| crystal | space group | system | theory | remark | result | measured |
|---|---|---|---|---|---|---|
| tetragonal Sc3RuAg2 | #123 | - | PET-OMat-S (machine-learned potential) | - | ΔE_f -0.43 eV per atom | - |
| tetragonal RbCs2NbO4 | #121 | - | PBEsol | - | calculated lowest direct bandgap 3.337 eV | - |
| monoclinic TaTiHf2Nb2Si4 | #10 | - | PET-OMat-S (machine-learned potential) | - | shear sound speed (polycrystalline) 3.412 km s⁻¹; θ_D from elastic constants 442.4 K | - |
| rhombohedral LaYCu2O6 | #155 | - | HSE06 | - | calculated E_gap 0.00 eV | - |
| tetragonal K2TeBr6 | #87 | - | PET-OMat-S (machine-learned potential) | - | V/N 36.9 Å³ per atom | K2TeBr6 (Fm-3m): volume 34.47 Å³/atom (diffraction) |
| monoclinic Mg2Cd3Se5 | #8 | - | PBEsol | doubtful | mean high-frequency relative permittivity 6.288; zero-frequency electronic refractive index (directional average) 2.508 | - |
| orthorhombic Zr2Se | #63 | - | r²SCAN | - | V/N 21.9 Å³ per atom | Zr2Se (Pnnm): volume 19.98 Å³/atom (diffraction) |
| cubic Ba6HfO8 | #225 | - | SevenNet-0 (machine-learned potential) | without LO-TO splitting | top zone-centre optical mode 536 cm⁻¹ | - |
| rhombohedral Cd4HgSe5 | #160 | at 2 GPa | HSE06 | - | V/N 28.0 Å³ per atom | - |
| tetragonal Ca2Ni3P4 | #115 | - | OFR2 | doubtful: it includes the strain energy of another functional's geometry | ΔE_f -0.87 eV per atom | - |
| MAX-phase V2GaC | - | +1.2% [11-20] uniaxial strain | HSE06 | - | softest optical mode frequency at q = 0 (negative if unstable) 101.3 cm⁻¹ | - |
| tetragonal Na2Bi2O2SSe | #99 | - | rVV10 | - | electron effective mass m* 0.25 m0 | - |
| Pb2CrSbO6 | C2/m | - | r²SCAN | without LO-TO splitting | top zone-centre optical mode 757 cm⁻¹ | - |
| Co2NiPt2Cu | I4/mmm | - | EAM (force field) | - | G_VRH 56.19 GPa; Young's modulus (Voigt–Reuss–Hill average) 153.6 GPa; ω_max(Γ) of the simulation cell 267.4 cm⁻¹; ΔE_mix vs. P4/mmm Co2Pt3Cu and P4/mmm Co2Ni3Cu -19.43 meV per atom; ν_H 0.367; longitudinal wave velocity of the polycrystalline aggregate 4.311 km s⁻¹ | - |
| rhombohedral Y2Al2Se | #166 | at the lattice parameters of Y2Ga2Se | HSE06 | - | near-Fermi-level density of states (DOS, window half-width ≈ 0.2 eV) 0.256 states/eV per atom | - |
| orthorhombic Co4Pt | #71 | at the lattice parameters of Co4Ni | PBEsol | without LO-TO splitting | top zone-centre optical mode 320 cm⁻¹ | - |
| orthorhombic YCuZn | #63 | - | r²SCAN | - | ρ(300 K) 24.4 μΩ·cm | - |
| trigonal Ti3CuAl2 | #156 | - | EAM (force field) | - | softest optical mode frequency at q = 0 (negative if unstable) 51.08 cm⁻¹ | - |
| Ga2BiAsO8 | Cmmm | - | r²SCAN | - | V/N 10.6 Å³ per atom | - |
| monoclinic Pb2Cd2S3Te | #6 | - | PBEsol | - | softest optical mode frequency at q = 0 (negative if unstable) 21.49 cm⁻¹ | - |
| hexagonal Ni3CuSn2 | #191 | - | rSCAN | doubtful: it includes the strain energy of another functional's geometry | ΔE_f 0.02 eV per atom | - |
| rhombohedral BeZn3S4 | #160 | uniaxially strained by +2.4% along [1-100], zero transverse strain | PBEsol | - | calculated E_gap 2.40 eV | - |
| tetragonal Hf4NiCu | #123 | - | SevenNet-0 (machine-learned potential) | - | G_VRH 22.48 GPa; Young's modulus (Voigt–Reuss–Hill average) 63.49 GPa; single-crystal elastic constant C11 150.4 GPa; single-crystal elastic constant C12 106.3 GPa; single-crystal elastic constant C13 105.3 GPa; single-crystal elastic constant C33 153.1 GPa | - |
| rhombohedral NaIBr2 | #166 | - | HSE06 | - | calculated lowest direct bandgap 2.302 eV | - |
| YVO4 | I41/amd | - | HISS+SOC | - | calculated E_gap 5.39 eV | band gap 3.8 eV (zircon, single crystal, optical absorption and reflectance) |
| orthorhombic ScHf2N2 | #71 | - | PBEsol | - | near-Fermi-level density of states (DOS, window half-width ≈ 0.2 eV) 0.487 states/eV per atom; G_VRH 114.9 GPa; Young's modulus (Voigt–Reuss–Hill average) 283.9 GPa; ħω_p (directional average) 4.486 eV; ⟨ρλ⟩ (orientational average) 12.62 10⁻¹⁶ Ω m²; ν_H 0.235 | - |
| orthorhombic LiO2Cl | #63 | - | r²SCAN | - | density ρ 2.196 g/cc; average nearest-neighbour interatomic distance 1.676 Å; length of lattice vector a 5.182 Å; b-axis length 7.151 Å; c-axis length 6.072 Å; avg. NN distance at the Li site (8 neighbors) 2.536 Å | - |
| HfPd2Al | P63/mmc | - | LDA | doubtful: it includes the strain energy of another functional's geometry | ΔE_f -0.86 eV per atom | - |
| monoclinic Ag2Sc2SSe3 | #5 | - | SG4 | - | electron effective mass m* 1.05 m0 | - |
| monoclinic Ru3Ni2Al5 | #10 | - | PBEsol | - | V/N 12.6 Å³ per atom | - |
| tetragonal GaAs | #129 | - | r2SCAN+rVV10 | doubtful: it relaxed to a cell whose proportions differ from the given one's by over 8% | V/N 21.4 Å³ per atom | GaAs (F-43m): volume 22.59 Å³/atom (diffraction) |
| monoclinic Ga2Al2N3Sb | #5 | - | PBEsol | - | ΔE_f -0.37 eV per atom | - |